Calculations on Sr4SeS3 in Pm-3m with DFT (PBE) yield a ΔHf of -2.1 eV atom⁻¹.

With MACE-MPA-0 (machine-learned potential), we obtain for orthorhombic GeS in Pnma (remark: doubtful: it includes the strain energy of another functional's geometry) a ΔHf of -0.3 eV atom⁻¹. When it is measured, the formation enthalpy is -69 kJ/mol (298 K).

Calculations on TaNb4N5 in P-6m2 with MS2 (remark: doubtful: it includes the strain energy of another functional's geometry) yield a ΔHf of -1.3 eV atom⁻¹.

With PET-OMAD-S (machine-learned potential), we obtain for D022 TiAl3 a ΔHf of -0.4 eV atom⁻¹. Experiment gives TiAl3 (I4/mmm) a formation enthalpy of -142.3 kJ/mol (γ).

Calculations on Cu2InAlO4 in C2/m with SevenNet-l3i5 (machine-learned potential) yield a ΔHf of -1.6 eV atom⁻¹.

With DFT (PBE), we obtain for wulfenite (PbMoO4) (remark: doubtful: it includes the strain energy of another functional's geometry) a ΔHf of -1.9 eV atom⁻¹. As measured, PbMoO4 (I41/a) has a formation enthalpy of -1051.9 kJ/mol (wulfenite, 298.15 K).

Calculations on WAs2 in C2/m with DFT (PBEsol) (remark: doubtful: it includes the strain energy of another functional's geometry) yield a ΔHf of -0.1 eV atom⁻¹.

With DFT (PBEsol), we obtain for FeB-type YNi in Pnma a ΔHf of -0.4 eV atom⁻¹.

Calculations on PtCoO2 delafossite with DFT (PBEsol) yield a ΔHf of -0.9 eV atom⁻¹.

Calculations on Mn2CoNiP2 in P21/m with DFT (PBEsol) yield a ΔHf of -0.7 eV atom⁻¹.

Calculations on ScAlN2 in P4/mmm with PW91 (remark: doubtful: it includes the strain energy of another functional's geometry) yield a ΔHf of -1.4 eV atom⁻¹.

Calculations on tetragonal perovskite NaTaO3 with DFT (PBE) (remark: doubtful: it includes the strain energy of another functional's geometry) yield a ΔHf of -2.6 eV atom⁻¹. In the lab, NaTaO3 (orthorhombic perovskite, Pnma) shows a formation enthalpy of -1378 kJ/mol (powder, 298 K, oxide melt solution calorimetry with thermochemical cycle).

Calculations on Tc3Ni in Pm-3m with DFT (r2SCAN) yield a ΔHf of 0.0 eV atom⁻¹.

With DFT (PBEsol), we obtain for BeGa2Ti3 in P-3m1 a ΔHf of -0.3 eV atom⁻¹.

With revPBE, we obtain for Al2PAs in R3m (remark: doubtful: it includes the strain energy of another functional's geometry) a ΔHf of -0.5 eV atom⁻¹.

With PET-OMAD-S (machine-learned potential), we obtain for Sr3Ca4La in Im-3m a ΔHf of 0.1 eV atom⁻¹.

Calculations on K5SrCaP3 in I-4m2 with DFT (PBE) yield a ΔHf of -0.5 eV atom⁻¹.

Calculations on W2Se3Te in Pmc21 with PBE+D3(BJ) yield a ΔHf of -0.4 eV atom⁻¹.

With MS2, we obtain for CdZn2S2Se in I-4m2 (remark: doubtful: it includes the strain energy of another functional's geometry) a ΔHf of -0.7 eV atom⁻¹.

With DFT (PBE), we obtain for In2GeSiO7 in Cm a ΔHf of -1.9 eV atom⁻¹.

Calculations on B4Sb3As in P-43m with DFT (LDA) yield a ΔHf of 0.3 eV atom⁻¹.

Calculations on wurtzite CdTe in P63mc with PW91 (remark: doubtful: it includes the strain energy of another functional's geometry) yield a ΔHf of -0.5 eV atom⁻¹. In the lab, CdTe (F-43m) shows a formation enthalpy of -23 kcal/mol.

With DFT (LDA), we obtain for sulvanite-type Cu3TaS4 in P-43m (remark: doubtful: it includes the strain energy of another functional's geometry) a ΔHf of -0.7 eV atom⁻¹.

With LAK, we obtain for In4As2PSb in P-42m a ΔHf of -0.4 eV atom⁻¹.